Simulation summary

Calculations on ScCuSb (space group P63mc) with PBEsol yield a cell volume per atom of 19.6 Å3/atom. Calculations on α-strontium pyrovanadate with r2SCAN yield a cell volume per atom of 14.5 Å3/atom. Measurements on Sr2V2O7 (P41) find a volume of 14.50 Å³/atom (diffraction). With HSE06+D3, we obtain for rhombohedral aluminum monotelluride (AlTe) (space group R3m, no. 160) a cell volume per atom of 29.3 Å3/atom. Calculations on LiTl2In3F12 (space group C2) with r²SCAN+rVV10 yield a cell volume per atom of 17.7 Å3/atom. With r2SCAN, we obtain for tetragonal Bi₄RhNi₂Mn₂ (space group P4₂/m, no. 84) a cell volume per atom of 21.7 Å3/atom. With r2SCAN, we obtain for orthorhombic AgHf₂N (space group Cmcm, no. 63) a cell volume per atom of 15.7 Å3/atom. With r2SCAN, we obtain for tetragonal MnCeGe (space group P4/nmm, no. 129) a cell volume per atom of 21.9 Å3/atom. Calculations on monoclinic BiLiNaSbSe₄ (space group P2/m, no. 10) with r²SCAN+rVV10 yield a cell volume per atom of 24.6 Å3/atom. With r2SCAN, we obtain for hexagonal Ni₅Co (space group P6̄m2, no. 187) a cell volume per atom of 10.6 Å3/atom. With r²SCAN+U, we obtain for orthorhombic VFeSi₂O₆ (space group Pbcn, no. 60) a cell volume per atom of 11.3 Å3/atom. Calculations on triclinic BiPb₂TlCs₄F₁₂ (space group P1̄, no. 2) with PBE0 yield a cell volume per atom of 23.2 Å3/atom. Calculations on triclinic IrGa₅Si₃O₁₅ (space group P1̄, no. 2) with HSE06 yield a cell volume per atom of 11.5 Å3/atom. Calculations on monoclinic W₄Hf₇ScC₁₂ (space group Pm, no. 6) with r2SCAN yield a cell volume per atom of 11.6 Å3/atom. With r2SCAN, we obtain for triclinic Ta₄Ni₉Li₁₀O₂₄ (space group P1, no. 1) a cell volume per atom of 9.2 Å3/atom. With r²SCANh, we obtain for MoTeO6 (space group P21/c) a cell volume per atom of 12.0 Å3/atom. Calculations on MgGa2SnN4 (space group Pmn21) with r2SCAN yield a cell volume per atom of 12.6 Å3/atom. Calculations on rhombohedral Al₈Fe₉Nd₂ (space group R3̄m, no. 166) with r2SCAN yield a cell volume per atom of 15.0 Å3/atom. With r2SCAN, we obtain for triclinic Al₃₀MnGeO₄₈ (space group P1, no. 1) a cell volume per atom of 8.4 Å3/atom. With HSE06+D3, we obtain for tetragonal ordered Mg₀.₇₅Cd₀.₂₅Te (space group I4̄2m, no. 121) a cell volume per atom of 32.5 Å3/atom. With r2SCAN, we obtain for Nb2B3Sb (space group Imma) a cell volume per atom of 13.8 Å3/atom. Calculations on triclinic Mn₂Si₄O₁₁ (space group P1̄, no. 2) with r²SCAN+U+rVV10 yield a cell volume per atom of 13.6 Å3/atom. With r²SCAN+rVV10, we obtain for trigonal In₃N₂ (space group P3m1, no. 156) a cell volume per atom of 17.8 Å3/atom. With r2SCAN, we obtain for two-layer pseudowollastonite (CaSiO3) (space group C2/c) a cell volume per atom of 13.2 Å3/atom. In experiments on CaSiO3 (C2/c), the volume is 13.27 Å³/atom (diffraction). Calculations on tetragonal BiPt₄Pd₅ (space group I4/mmm, no. 139) with r2SCAN yield a cell volume per atom of 15.9 Å3/atom. With r²SCAN+rVV10, we obtain for triclinic MoBi₁₂Sb₁₁Te₃₆ (space group P1, no. 1) a cell volume per atom of 33.8 Å3/atom. With r2SCAN, we obtain for orthorhombic AgCO₃ (space group Cmcm, no. 63) a cell volume per atom of 11.9 Å3/atom. Calculations on rhombohedral Sn₄CuPt₂ (space group R3̄m, no. 166) with r2SCAN yield a cell volume per atom of 20.9 Å3/atom. With r²SCAN+U, we obtain for monoclinic KSr₇Cu₄As₇O₃₂S (space group Pm, no. 6) a cell volume per atom of 15.4 Å3/atom. Calculations on tetragonal Cu₃Mg (space group P4̄m2, no. 115) with r2SCAN yield a cell volume per atom of 13.5 Å3/atom. Calculations on orthorhombic NaGe₂SiP₃ (space group Pmc2₁, no. 26) with r2SCAN yield a cell volume per atom of 22.1 Å3/atom. With r²SCAN+rVV10, we obtain for rhombohedral Bi₃YS₆ (space group R3̄m, no. 166) a cell volume per atom of 26.0 Å3/atom. With r2SCAN, we obtain for orthorhombic Fe₆Li₃Ge₄ (space group Immm, no. 71) a cell volume per atom of 13.7 Å3/atom.